Calculated properties

crystal	symmetry	system	expt.	functional	remark	result
AgCd2AlTe4	I-42m	(001) surface, sites: 1	-	the study of adsorption in the RPA (on RPBE's orbitals and r²SCAN+rVV10's structures)	-	CO adsorption energy (RPA) -0.03 eV
tetragonal Al2CS	I-42d	-	-	r²SCANh	-	calculated band gap 2.6 eV
GaAlN2	P3m1	-	-	a fit to the RPA's screening (on r²SCAN's bands)	-	range-separation parameter μ 1.40 Å⁻¹
Cu2FeO4	Imma	-	-	r²SCAN+U	-	ρ_calc 5.72 g/cm3; formation energy ΔE_cp relative to the most competing phases 110 meV per atom
trigonal Li2SnI6	P-31m	-	-	r²SCAN+rVV10	-	elongation of the equilibrium crystal habit 1; Wulff shape flatness 1.95; relative area of the most exposed facet family in the Wulff construction 33 %; area-weighted mean surface energy from the Wulff construction 0.16 J/m^2; formation energy of a 5-nanometer particle -0.777 eV per atom; ECS sphericity 0.87
orthorhombic CoPd2Te2(0 1 0) surface	Ibam	slab: large	-	RPBE	-	H adsorption energy (RPBE) 0.43 eV; DFT-RPBE OOH adsorption energy 4.517 eV; RPBE adsorption energy of H relative to that of OOH -4.09 eV
Ti5Sn3O	P63/mcm	(10-10) surface, slab: large	-	r²SCAN	-	fluorine adsorption energy calculated with the r²SCAN functional -2.391 eV
Pb2TeSe	R-3m	-	-	r²SCAN+rVV10	-	average volume per atom 31 Å³ per atom
fergusonite lanthanum niobate	C2/c	-	optical gap = 4.35 eV (from a fit that allows for excitons, at an unstated temperature, by diffuse reflectance, on a powder)	r²SCAN	-	calculated smallest direct gap 4.40 eV
tetragonal HgCd4Te5(0 0 1) surface	I-4m2	-	-	r²SCAN+rVV10	-	E_vac − E_VBM 5.5 eV
BiInS3	P21/m	-	-	r²SCAN+rVV10	-	formation energy from the elements -0.6 eV per atom
orthorhombic HgZn3O4	Pmn21	-	-	HSE	-	average volume per atom 13 Å³ per atom
triclinic La17Sn6WO36	P1	-	-	HSE	-	calculated band gap 1.9 eV
Zr4GaC3	P63/mmc	(0001) surface	-	r²SCAN	-	hydrogen adsorption energy calculated with the r²SCAN functional -1.46 eV
Gd6WO12	R-3	-	-	r²SCAN	-	shear modulus 68 GPa; Young's modulus E 178 GPa
orthorhombic Ba3Ni	Cmmm	-	-	r²SCAN	-	calculated band gap 0.0 eV
Ag8RuSb7S8	P1	-	-	r²SCAN+rVV10	the magnetic order is undecided	maximum local magnetic moment 0.59 μB; saturation magnetization 0.02 T; energy advantage of parallel spin alignment over the best alternative arrangement 0.0 meV per magnetic atom
Cu2MgSnS4	I-42m	-	band gap = 1.6 eV	HSE	-	calculated smallest direct gap 1.51 eV
tetragonal Ag3SbO4	P4122	-	-	HSE	-	calculated band gap 1.2 eV
cubic Y3ScO6	Ia-3	-	-	r²SCAN	-	static dielectric constant κ 14
trigonal ZnGa8V7O24	P-3m1	-	-	r²SCAN+U	-	bulk modulus K 213 GPa
C14 HfAl2(0001) surface	-	-	-	r²SCAN	on the Hf side of (0001), next to Hf	E_a(H2O* dissociation, r2SCAN) 0.42 eV; H2O dissociated-state energy with the fragments next to each other (r2SCAN meta-GGA) -2.50 eV; r²SCAN transition state energy for dissociative chemisorption of H2O -0.679 eV
orthorhombic SrCuSn3	Cmmm	-	-	r²SCAN	-	magnetic moment per atom 0.0 μ_B/atom
tetragonal V4Cr5	I4/mmm	-	-	r²SCAN	-	maximum local magnetic moment 2.13 μB; saturation magnetization 0.00 T; absolute DOS spin polarization at E_F 0.00 %; energy advantage of parallel spin alignment over the best alternative arrangement -31 meV per magnetic atom